Simulation summary

- YGa$_{2}$AlN$_{4}$ in No. 82: r2SCAN static permittivity 11.1
- Cd2Ta2O7 in Fd-3m: r2SCAN (remark: doubtful: two programs disagree under PBEsol) static permittivity 118.5
- MgZnCd2Te4 in Cm, +3% biaxial strain in the (010) plane, other dimensions held: PBEsol (remark: doubtful) static permittivity 11.7
- K$_{2}$AlInO$_{4}$ in No. 10: r2SCAN static permittivity 12.0
- Sr$_{2}$GeTe$_{2}$F$_{2}$ in No. 115: PBEsol static permittivity 15.1
- In$_{2}$PbBr$_{2}$I$_{2}$ in No. 12, (100) in-plane biaxial strain of +0.8%: PBEsol static permittivity 26.5
- RbCsMgBr$_{3}$Cl in No. 44: PBEsol static permittivity 8.0
- TiSn$_{2}$O$_{6}$ in No. 162: r2SCAN static permittivity 33.3
- ordered SrTe$_{0.25}$Se$_{0.75}$ in No. 166: r2SCAN static permittivity 10.6
- Lu$_{2}$YAlO$_{6}$ in No. 148: PBEsol static permittivity 15.4
- Ti4Pt4GeSi3 in I-42m: PBEsol (remark: doubtful) static permittivity 23.3
- MgLi2SiSSe3 in Cm: PBEsol static permittivity 7.4
- RbHS in No. 11, (010) in-plane biaxial strain of +1.5%: PBEsol (remark: doubtful: two programs disagree under PBEsol) static permittivity 7.9
- ScBr$_{3}$ in No. 221: r2SCAN static permittivity 32.4
- ZnAl$_{2}$O$_{4}$ spinel in No. 227, uniaxial strain ε = -1.5% along [111]: PBEsol static permittivity 8.9; vs measured: unstrained ZnAl2O4 (Fd-3m): static permittivity = 8.5 (microwave dielectric measurement)
- Ba3Sr3As2PBr3 in Cm, +1.2% biaxial strain in the (010) plane: PBEsol (remark: doubtful) static permittivity 14.5
- RbBeCl$_{3}$ in No. 36, uniaxial strain ε = +2.4% along [001]: r2SCAN static permittivity 5.4
- Ga4NPSbAs in I-4: PBEsol (remark: doubtful) static permittivity 17.8
- ZnS in No. 156, (11$\bar{2}$0) in-plane biaxial strain of +1%: PBEsol static permittivity 9.1; vs measured: unstrained ZnS (β, F-43m): static permittivity = 8.3
- Ba2SSe in P4/mmm, on the lattice of Sr2SSe: r2SCAN static permittivity 10.7
- TiGe2O6 in P-31m: PBEsol static permittivity 36.6
- ScInY$_{2}$N$_{4}$ in No. 8: PBEsol (remark: doubtful) static permittivity 57.1
- Au$_{2}$HgSiS$_{2}$Se$_{2}$ in No. 5: r2SCAN static permittivity 8.5
- MgZnSe2 in R-3m: PBEsol (remark: doubtful) static permittivity 36.0